{"formula": "SnSi₃", "sg": "P3m1, No. 156", "xc": "GFN1-xTB (tight binding)", "volume [Å^3/atom]": 24}
{"formula": "WMo", "sg": "Cmmm, No. 65", "case": "+1% equibiaxial strain in (001)", "xc": "DFT-PBE", "volume [Å^3/atom]": 16}
{"formula": "cubic double perovskite Ba₂FeMoO₆", "case": "-0.75% [111] uniaxial strain", "xc": "PET-OMat-S (machine-learned potential)", "volume [Å^3/atom]": 14, "experiment": "unstrained Ba2FeMoO6 (Fm-3m): volume = 13.13 Å³/atom (diffraction)"}
{"formula": "CuAlO₂", "sg": "I4̄2d, No. 122", "xc": "DFT-PBE", "volume [Å^3/atom]": 11, "experiment": "CuAlO2 (R-3m): volume = 10.04 Å³/atom (diffraction)"}
{"formula": "Hf₃W₃Ti₂C₄", "sg": "P3m1, No. 156", "xc": "SevenNet-l3i5 (machine-learned potential)", "volume [Å^3/atom]": 14}
{"formula": "Ti₃WIrCu₅", "sg": "Amm2, No. 38", "case": "P = 2 GPa", "xc": "DFT (LDA)", "volume [Å^3/atom]": 13}
{"formula": "rock salt VC", "case": "+1% equibiaxial strain in (001)", "xc": "DFT (r2SCAN)", "volume [Å^3/atom]": 9, "experiment": "unstrained VC (Fm-3m): volume = 9.14 Å³/atom (diffraction)"}
{"formula": "alpha-quartz GeO₂", "sg": "P3₂21, No. 154", "xc": "DFT (r2SCAN)", "volume [Å^3/atom]": 14, "experiment": "volume = 13.53 Å³/atom (diffraction)"}